First-principles data

When In4Te3 (Pnnm) is measured, the formation enthalpy is -235.5 kJ/mol, or -0.3487 eV/atom (powder, 298.15 K, bomb calorimetry of the reaction with Te to InTe). With HSE06+D3, we obtain for In4Te3 [Pnnm] a heat of formation of -0.33 eV per atom.